Simulation summary

Ba3Lu4O9 (R32) | TASK | computed E$_{g}$^dir 5.149 eV [experiment: Ba3Lu4O9 (R3): band gap = 5.64 eV (powder, diffuse reflectance)]
orthorhombic Mo$_{2}$YLaN$_{6}$ (Amm2), -2.25% biaxial strain parallel to (010) | PBEsol | atomic volume 14 Å³/atom
IrGe (Pnma) | PBEsol | atomic volume 15 Å³/atom [experiment: volume = 15.37 Å³/atom (diffraction)]
trigonal InLiKCsCl$_{6}$ (P3m1) | PET-OMat-S (machine-learned potential) | maximum zone-centre vibrational frequency of the computational cell 309.1 1/cm